| formula | space group | system | functional | remark | result | expt. |
|---|---|---|---|---|---|---|
| Cd3ZnSe4 | P-43m | temperature: 300, mass of: Zn, mass: 112.4 | Boltzmann equation in r²SCAN, with Zn's mass set to 112.4 | - | off-diagonal share of the phonon thermal conductivity at 300 K from r2SCAN Boltzmann transport with one atomic species assigned a different mass 2.43 %; four-phonon scattering fraction for heat-carrying modes at 300 K from the Boltzmann transport equation with r2SCAN and an altered atomic mass for one element 30.9 %; mean free path Λ_50 at which the normalized cumulative κ_lat reaches 0.5 (r²SCAN BTE, one element's mass modified, T = 300 K) 169.2 nm; lattice thermal conductivity along the a axis at 300 K from the Boltzmann transport equation in r2SCAN with the atomic mass of one element changed 6.86 W/m-K; κ_L along b at 300 K (r2SCAN, phonon BTE, modified mass for one element) 6.86 W/m-K; lattice thermal conductivity along the c axis at 300 K (BTE, r2SCAN, one element's mass modified) 6.86 W/m-K | - |
| Pb2MoO4 | P2_1/c | temperature: 300 | Boltzmann equation in r²SCAN+U | - | mean relative phonon linewidth at 300 K (BTE, r2SCAN+U) 2.78 %; relative contribution of phonon coherences to the lattice thermal conductivity at 300 K (BTE, r2SCAN+U) 9.17 % | - |
| Hg3Zn5Se8 | Pm | - | r²SCAN | - | formation enthalpy -0.61 eV per atom | - |
| W5Mo4Re3C12 | Amm2 | - | r²SCAN | - | formation enthalpy -0.13 eV per atom | - |
| Pt2ThSe2S2 | C2/c | - | r²SCAN+rVV10 | - | V/N 21.1 Å³ per atom | - |
| MgNi3O7 | P-1 | - | r²SCAN | - | shear modulus 55 GPa; Young's modulus 137 GPa | - |
| MgTe | R-3m | - | r²SCAN+rVV10 | - | shear modulus 27 GPa; Young's modulus 69 GPa | - |
| antifluorite Be2Si | - | - | r²SCAN | - | total magnetic moment per atom 0.00 μB per atom | - |
| MgTi3N4 | Cmmm | - | r²SCAN, for the best-conducting or the mean polarisation | above a zero of ε1 at 1.88 eV that is too damped to count | first plasmon energy E_p (best-conducting or mean polarisation) 11.65 eV | - |
| MgZnAl2Sb2Te2 | P2_1 | gap: HSE06, wavelength: 633, thickness: 500 | r²SCAN | - | calculated Kane energy parameter of the lowest vertical band-to-band transition 4.21 eV | - |
| Sc3Ge2Se3 | I4/mmm | - | r²SCAN | - | formation enthalpy -1.43 eV per atom | - |
| VCoB | P-62m | - | PBEsol | - | shear modulus 156 GPa; Young's modulus 398 GPa | - |
| GeAt2 | P-3m1 | - | r²SCAN+rVV10 | - | ρ_calc 7.21 g cm⁻³; formation energy ΔE_cp relative to the most competing phases -42 meV atom⁻¹ | - |
| PbCoGeO4 | P6_3 | - | r²SCAN+U | with spin-orbit coupling | formation energy ΔE_cp relative to the most competing phases 32 meV atom⁻¹ | - |
| RhVO4 | Pnc2 | - | r²SCANh | - | formation enthalpy -1.83 eV per atom | - |
| Co2CdIn5 | Cccm | (011) surface plane | r²SCAN | - | workfunction 4.04 eV | - |
| Li3CdZn2In3As3P3 | Pmm2 | - | r²SCAN | - | hole effective mass in the lightest direction 0.10 m_0; maximum eigenvalue of the hole effective-mass tensor 3.30 m_0; hole density-of-states effective mass 0.54 m_0; VB1–VB2 splitting at the VBM 0.16 eV; minimum splitting between the top two valence bands near the VBM 0.10 eV; energy separation between the VBM and the opposite-spin valence band edge 0.00 eV | - |
| W5Se4S6 | R3m | temperature: 300 | Boltzmann equation in r²SCAN+D4 | - | mean κ_lat at T = 300 K obtained by solving the phonon Boltzmann equation with r2SCAN force constants 90.11 W/m-K; mean relative phonon linewidth at 300 K (dispersion-corrected r2SCAN) 0.2 %; ratio of coherence conductivity κ_c to total lattice thermal conductivity κ_L at 300 K (BTE with the r2SCAN functional) 0.00 % | - |
| aluminium arsenide | - | - | HSE06 | - | calculated lowest direct bandgap 2.85 eV; calculated band gap with SOC 1.99 eV; ρ_calc 3.69 g cm⁻³; formation energy ΔE_cp relative to the most competing phases -615 meV atom⁻¹ | smallest direct gap = 2.9 eV (zinc blende, photoresponse of surface barrier contact), band gap = 2.15 eV (zincblende, 300 K, indirect, excitonic gap, photoluminescence), density = 3.7 g/cm³ (zincblende, 298 K) |
| CaTeO4 | Pbcn | - | r²SCAN | - | formation enthalpy -1.96 eV per atom | - |
| 2H-molybdenum(IV) selenide | - | - | r²SCAN+D4 | - | V/N 21.0 Å³ per atom | - |
| Ni2BeSi3 | P-4m2 | - | r²SCAN | - | ρ_calc 4.73 g cm⁻³; energy of cohesion 4.88 eV per atom; D(E_F) 0.264 per eV per atom | - |
| thallous dihydrogen phosphate | P-1 | - | HSE06 | - | calculated lowest direct bandgap 5.46 eV; calculated band gap with SOC 5.18 eV | - |
| YRhTe | F-43m | temperature: 600, bands: hse06, carriers: holes, doping: 19 | AMSET without the carriers' screening of phonons (r²SCAN's bands fitted to HSE06's, with spin-orbit coupling) | - | p-type carrier mobility at 600 K computed with AMSET 204 cm² V⁻¹ s⁻¹; AMSET hole mobility along the second-best axis at 600 K 204 cm² V⁻¹ s⁻¹; polar optical phonon (POP) fraction of intrinsic hole scattering at 600 K 98 %; Fröhlich scattering rate for holes in the pristine material at 600 K 31.8 per ps; AMSET-calculated mobility at 600 K for a hole concentration of 10¹⁹ cm⁻³ 149 cm² V⁻¹ s⁻¹; AMSET-predicted p-type electrical conductivity at a carrier density of 10¹⁹ cm⁻³ and T = 600 K 239 S/cm | - |
| CaMo6S8 | R-3 | - | isotropic Eliashberg theory in PBEsol | - | isotropic Eliashberg T_c 10.4 K | superconducting temperature = 8 K (Chevrel phase) |
| Na3IrB | P4/nmm | - | r²SCAN | - | avg. imaginary dielectric constant from band-to-band transitions (800–2500 nm) 9.9; mean absorption cross section per unit volume of a small sphere in water at wavelengths from 700 to 1350 nm 10.5 μm² per μm³; mean absorption cross section per unit volume of a small sphere in water at wavelengths from 400 to 700 nm 68.9 μm² per μm³ | - |
| Fe3Co9Si4 | Pm-3m | - | phonons alone in PBEsol, with the spins held in order, at 300 K | - | ρ_ph(300 K) 9.41 μΩ cm; electronic mean free path ℓ (300 K, phonon scattering only) 13.4 nm | - |
| PbGe2As2 | R-3m | - | G0W0@r²SCAN | - | G0W0 electron lifetime at 2 eV 11.8 fs; inelastic mean free path of electrons at 2 eV from one-shot GW 13.0 nm; inelastic mean free path of electrons at 5 eV from one-shot GW 2.4 nm; quasihole lifetime at 2 eV from one-shot GW 9.8 fs; inelastic mean free path (IMFP) of 2 eV holes from G₀W₀ 7.8 nm | - |
| Pd5Au2O8 | P2_1/c | (100) surface plane | PBEsol | - | γ_surf 1.05 J m-2 | - |
| Cu3SeS2 | Cmc21 | - | r²SCAN | - | V/N 18.1 Å³ per atom | - |
| TiGe3O8 | Cmmm | - | HSE06 | - | V/N 9.6 Å³ per atom | - |
| molybdic anhydride | Pbcn | (001) surface plane | r²SCAN | may be polar | γ_surf 1.59 J m-2 | - |